Task: estimate the r²SCAN result for V8Zn in I4/mmm, #139.
Answer: mean density of states in a window of roughly ±0.2 eV centred on E_F 1.150 states/eV per atom

Task: estimate the LDA+SOC result for MnGe in P6/mmm, #191 (without spin polarization).
Answer: mean density of states in a window of roughly ±0.4 eV centred on E_F 1.507 states/eV per atom

Q: What does rVV10 give for Mg4Te2I3Br in Cm?
A: The enthalpy of formation is -1.2 eV atom⁻¹.

Q: What does LAK give for ThTlAuSe3 in Cmcm, #63 (remark: doubtful: it includes the strain energy of another functional's geometry)?
A: The enthalpy of formation is -1.2 eV atom⁻¹.

Task: estimate the vdW-DF-cx result for Na2PdI6 in R-3.
Answer: volume per atom 34 A^3/atom

In experiments on Mg2Cu (Fddd), the formation enthalpy is -28.65 kJ/mol (calorimetry).
Task: estimate the vdW-DF2 result for Mg2Cu in P4/mmm, #123.
Answer: enthalpy of formation -0.1 eV atom⁻¹

Q: What does LDA give for ThSe2 in P4/nmm?
A: The mean density of states in a window of roughly ±0.2 eV centred on E_F is 0.236 states/eV per atom.

Q: What does vdW-DF3-opt2 give for K2LiGaF6 in Fm-3m, #225 (under 5 GPa pressure)?
A: The volume per atom is 12 A^3/atom.

Task: estimate the r²SCAN result for ordered Cd0.75Zn0.25S0.25Se0.75 in P3m1, #156 (under uniaxial strain of +1.5% in the [1-100] direction, other dimensions fixed).
Answer: strain energy 1.078 meV atom⁻¹ and stress along the uniaxial loading direction (positive for tension) 1.103 GPa

Task: estimate the GGA-PBEsol result for Ag2RuBr6 in R-3.
Answer: net spin moment 0.2 μ_B/atom

Q: What does r²SCAN give for KLiZn3O4 in Cm, #8 (+0.5% isotropic strain within the (001) plane)?
A: The volume per atom is 12 A^3/atom.

Task: estimate the rev-vdW-DF2 result for Zr3S2SeTe3 in R3, #146.
Answer: mean density of states in a window of roughly ±0.2 eV centred on E_F 0.259 states/eV per atom